Computed values

crystal & symmetry & system & functional & remark & result & experiment \\
\hline
cubic zinc sulphide & - & ε_[110] = +1%, uniaxial & r2SCAN meta-GGA & - & calculated band gap 2.67 eV & unstrained ZnS (β, F-43m): band gap = 3.6 eV (0 K) \\
ordered Mg0.75Cd0.125Zn0.125Te & P4/mmm, tetragonal & - & MACE-MPA-0 (machine-learned potential) & - & shear modulus (Hill average) 22.22 GPa; Young's modulus (Hill average) 56.82 GPa; elastic constant C11 73.42 GPa; elastic constant C12 26.92 GPa; elastic constant C13 27.30 GPa; elastic constant C33 75.06 GPa & - \\
ordered Cd0.25Zn0.75S0.75Te0.25 & Cm, monoclinic & ε_[100] = -1.5%, uniaxial & revPBE0 & - & lowest optical phonon at the zone centre (negative if imaginary) 36.24 cm⁻¹ & - \\
NiAu2Zn intermetallic & I-4m2, tetragonal & - & DFT (PBEsol) & without LO-TO splitting & top optical phonon 184 cm⁻¹ & - \\
chalcopyrite copper indium sulfide & I-42d, tetragonal & pressure: 1.5 GPa & HSE06 hybrid DFT & - & calculated smallest direct gap 1.279 eV & CuInS2 (chalcopyrite, I-42d) at ambient pressure: band gap = 1.55 eV (single crystal, 4.2 K, photoluminescence) \\
ordered Cs0.5Rb0.5CdP & P4mm, tetragonal & +1.6% biaxial strain parallel to (001) & HSE06 hybrid DFT & - & lowest optical phonon at the zone centre (negative if imaginary) 59.09 cm⁻¹ & - \\
TiPtIn intermetallic & P63/mmc, hexagonal & - & r2SCAN meta-GGA & - & resistivity from phonons at 300 K (in the basal plane) 51.82 μΩ cm; resistivity from phonons at 300 K (along c) 16.13 μΩ cm; electron-phonon coupling constant λ 0.554; electrons' mean free path at 300 K 4.026 nm & - \\
cobalt disilicide (CoSi2) & I4/mcm, tetragonal & pressure: 1.5 GPa & DFT-LDA & - & density of states within about 0.2 eV of the Fermi level 0.339 states/eV per atom & - \\
HfAuGa intermetallic & F-43m, cubic & +3% biaxial strain parallel to (001) & TM & - & energy relative to the unstrained cell 17.40 meV/atom; mean in-plane stress, positive in tension 4.922 GPa & - \\
WNb3C4 & P-6m2 & - & AM05 & - & density of states within about 0.2 eV of the Fermi level 0.727 states/eV per atom & - \\
MgYAu2Zn2 intermetallic & P-3m1, trigonal & - & AM05 & - & density of states within about 0.2 eV of the Fermi level 0.454 states/eV per atom & - \\
WNiPd3 intermetallic & Cm, monoclinic & - & r2SCAN meta-GGA & - & density of states within about 0.4 eV of the Fermi level 0.732 states/eV per atom; highest zone-centre vibration of the computed cell 232.8 cm⁻¹; energy of mixing from WPd4 and WNi4 in the I4/m structure 43.11 meV/atom & - \\
LaYPtRh intermetallic & Amm2, orthorhombic & - & optPBE-vdW & - & density of states within about 0.2 eV of the Fermi level 0.536 states/eV per atom; mean Fermi velocity 4.853 10⁵ m/s & - \\
scandium vanadate (ScVO4) & P2/c, monoclinic & - & r2SCAN meta-GGA & - & density 4.318 g/cm³; mean distance to the nearest neighbour 1.831 Å; lattice constant a 4.765 Å; lattice constant b 5.244 Å; lattice constant c 4.960 Å; β of the conventional cell 97.13 ° & ScVO4 (I41/amd): density = 3600 kg/m³ \\
ordered Sn0.375Si0.125Ge0.5 & Cm, monoclinic & ε_[001] = +3%, uniaxial & r2SCAN meta-GGA & - & longest distance from Ge to its first shell of neighbours 2.660 Å; mean transverse strain -0.645 % & - \\
Co2HfGa intermetallic & P4/mmm, tetragonal & - & HSE06 hybrid DFT & - & volume 13.4 Å³ per atom & - \\
AgGeInSe4 & I-4, tetragonal & ε_[001] = +1%, uniaxial & AM05 & - & energy relative to the unstrained cell 0.229 meV/atom; uniaxial stress, positive in tension 0.288 GPa & - \\
Nb2W3 & R-3m & - & PET-OMAD-S (machine-learned potential) & - & shear modulus (Hill average) 79.82 GPa; Young's modulus (Hill average) 215.0 GPa; elastic constant C11 338.2 GPa; elastic constant C12 178.1 GPa; elastic constant C13 184.0 GPa; elastic constant C33 332.5 GPa & - \\
CaPdAuP2 (calcium palladium gold phosphide) & I-4m2, tetragonal & - & WC & - & volume 17.5 Å³ per atom & - \\
BiF6O2P & P-1, triclinic & in the unit cell of SbPO2F6 & r2SCAN+D3(BJ) & without LO-TO splitting & top optical phonon 1192 cm⁻¹ & - \\
Ti3Ru & Cmcm & - & DFT (PBEsol) & - & resistivity at 300 K 36.0 μΩ cm & - \\
Ba3MgTe4 & Pm-3m & - & DFT (PBEsol) & - & bulk modulus 34 GPa & - \\
In5N4P & R3m & at 5 GPa & SevenNet-l3i5 (machine-learned potential) & - & lowest optical phonon at the zone centre (negative if imaginary) 35.18 cm⁻¹ & - \\
cesium hexafluoroiodate(V) (CsIF6) & R-3m, rhombohedral & - & revTPSS & - & energy of formation -1.93 eV per atom & - \\
AuRhO2 & P63/mmc & - & r2SCAN meta-GGA & - & volume 12.7 Å³ per atom & - \\
Pb2Ti3O8 (lead titanium oxide) & C2/m, monoclinic & +1% biaxial strain parallel to (010) & SevenNet-l3i5 (machine-learned potential) & - & volume 14.4 Å³ per atom & - \\
Ga2Al2AsSb3 & P3m1 & +2% biaxial strain in the (11-20) plane, other dimensions held & DFT-LDA & - & density of states within about 0.2 eV of the Fermi level 0.031 states/eV per atom; energy relative to the unstrained cell 9.200 meV/atom; mean in-plane stress, positive in tension 2.640 GPa & - \\
VRh intermetallic & Cmmm, orthorhombic & - & DFT (PBEsol) & without LO-TO splitting & top optical phonon 310 cm⁻¹ & - \\
copper dialuminide (CuAl2) & P2/m, monoclinic & - & MS2 & - & density of states within about 0.2 eV of the Fermi level 0.279 states/eV per atom & - \\
Sr4CdHgAs4 & Cm & +1% biaxial strain in the (001) plane & vdW-DF2 & - & volume 32.0 Å³ per atom & - \\
Al2AsIn4PSb4 & C2, monoclinic & pressure: 3 GPa & r2SCAN meta-GGA & - & lowest optical phonon at the zone centre (negative if imaginary) 36.48 cm⁻¹ & - \\
ordered MgSe0.2Te0.8 & I-4m2, tetragonal & -1% biaxial strain parallel to (001) & PBEsol+D3 & - & energy relative to the unstrained cell 0.763 meV/atom; mean in-plane stress, positive in tension -0.370 GPa & - \\